Computed values

Ge2Sb2Te5 [Cm] / GGA-PBEsol / average volume per atom 30.0 Å3/atom
InSc2BN4 [Cm] / HSEsol / calculated band-gap energy 1.87 eV
NiAs-type SnCu (10-10) surface [P6_3/mmc], 14.1 Å thin film / r²SCAN / work function Φ 4.48 eV
InAlP2 (010) surface [Cm], 8.0 Å thin film / GGA-PBEsol / ionization potential 5.57 eV
BaSrTi2O6 [P4/mmm] / GGA-PBE / E_f -3.14 eV atom⁻¹
HfVO4 [Pmn2_1], neutral O vacancy defect (Va_O) (next to 1 V), 24 atoms/cell / r²SCAN (remark: doubtful: a label or description may not fit the structure that was computed) / mean radial shift ⟨Δr⟩ of the defect's first neighbours (negative if inward) 0.215 angstrom / maximum change in position of a host atom 0.216 angstrom
6H-LiBa3Ru2O9, Mo substitutional on Ru (Mo_Ru), sublattice concentration 1/4 / r²SCAN (remark: not the ground state; doubtful) / electronic density of states near the Fermi level (within about 0.4 eV) 0.157 states/eV per atom / spin polarization near the Fermi level 98.95 %
NbMoS2Se2 [P-6m2] / rev-vdW-DF2 (remark: doubtful) / electronic density of states near the Fermi level (within about 0.4 eV) 0.420 states/eV per atom
InGaAs2 [P-4m2], neutral As interstitial (As_i), 24-atom cell, chemical potentials of the pure elements / r²SCAN (remark: doubtful: it includes the strain energy of another functional's geometry) / energy of formation 3.17 eV
WSSe [P-6m2] / PBE0 / calculated largest energy gap near the Fermi level 2.116 eV / calculated HOMO-LUMO gap 2.116 eV [expt.: WSSe (P3m1): optical gap 1.84 eV (film, 1 layer, photoluminescence band centre)]
AlGaN2 (10-10) surface [R-3m], 4.3 Å thin film / GGA-PBE / E_surf 2.46 J m-2
HfTiH4 [R-3m] / PET-MAD-S 1.6 (machine-learned potential) / modulus of rigidity (Hill average) 27.23 GPa / Hill-averaged Young's modulus 76.25 GPa / elastic constant C11 180.0 GPa / elastic constant C12 110.6 GPa / elastic constant C13 93.28 GPa / elastic constant C33 192.7 GPa
PtNiGeSi (100) surface [Pmn2_1], 3.5 Å thin film / GGA-PBEsol / E_surf 1.41 J m-2
anatase-type ZrO2 (110) surface [I4_1/amd], 7.1 Å thin film / HSE / ionization potential 6.96 eV
TaWC2 [Pmm2] / GGA-PBEsol / electronic density of states near the Fermi level (within about 0.4 eV) 0.556 states/eV per atom
LiCoAs [P4/nmm], neutral C interstitial, 24-atom cell, from the pure elements / MACE-MPA-0 (machine-learned potential) / energy of formation 1.99 eV
Ca6AsNSb2 [Fm-3m] / r²SCAN / E_f -1.21 eV atom⁻¹
In3P2As [I-4m2], neutral As antisite on the In site (As_In) (next to 4 P), 30-atom cell, chemical potentials of the pure elements / PBE+D3(BJ) (remark: doubtful: it includes the strain energy of another functional's geometry) / energy of formation 1.69 eV
WZ AlAs (10-10) surface, 10.4 Å thin film / rev-vdW-DF2 / EA 3.89 eV [expt.: AlAs (F-43m): electron affinity 3.5 eV (approximate value)]
HfTi3, (0001) film, about 9 Å thick, with Zr for the outermost Hf / GGA-PBEsol / electronic density of states near the Fermi level (within about 0.2 eV) 1.578 states/eV per atom
SrPbNb2O6 [Fm-3m] / MACE-MPA-0 (machine-learned potential) / average volume per atom 13.8 Å3/atom
Ga8Te3Se3S2 [P3m1], neutral Te vacancy (site 1 of 3), 48-atom cell, from the pure elements / PET-OMat-S+D3(BJ) (machine-learned potential) / energy of formation 1.44 eV
CuTe2Cl [P21/c] / LDA / calculated band-gap energy 0.48 eV [expt.: optical gap 1.2 eV (single crystal, 298 K, spectral reflectance)]
HfSnO4 [Pmn2_1] / GGA-PBE / unit-cell edge length a 3.230 angstrom / lattice parameter b 9.700 angstrom / c-axis lattice parameter 4.850 angstrom
half-Heusler MnPtSb (110) surface, 10.9 Å thin film / GGA-PBE / electronic density of states near the Fermi level (within about 0.2 eV) 0.368 states/eV per atom / spin polarization near the Fermi level 53.47 % / maximum atom-resolved spin moment 3.838 Bohr magnetons
Mo2C [Pbcn], (010) surface, 12.1 Å film / LDA / electronic density of states near the Fermi level (within about 0.2 eV) 0.626 states/eV per atom
L12 PdPt3 / GGA-PBE / longitudinal sound velocity vl (polycrystalline) 4.081 km s⁻¹ / isotropic aggregate VS 1.786 km s⁻¹ / Debye temperature ΘD from the average sound velocity 240.8 K
hexagonal CdTe (11-20) surface, 11.5 Å thin film / GGA-PBEsol / E_surf 0.24 J m-2
CoPd (100) surface [Pmmn], 7.9 Å thin film / optB88-vdW / electronic density of states near the Fermi level (within about 0.2 eV) 1.102 states/eV per atom / spin polarization near the Fermi level -74.96 % / maximum atom-resolved spin moment 2.033 Bohr magnetons
SiGeC2 [P-4m2], neutral C vacancy defect (Vac_C) (next to 4 Si), 32-atom cell, chemical potentials of the pure elements / PET-OMat-S (machine-learned potential) / energy of formation 3.71 eV
ThTl3 [Pm-3m], (111) surface, 11.0 Å film / optB86b-vdW (remark: doubtful) / electronic density of states near the Fermi level (within about 0.2 eV) 0.453 states/eV per atom
Ta2C (001) surface [Fd-3m], 6.6 Å thin film / GGA-PBE / work function Φ 4.10 eV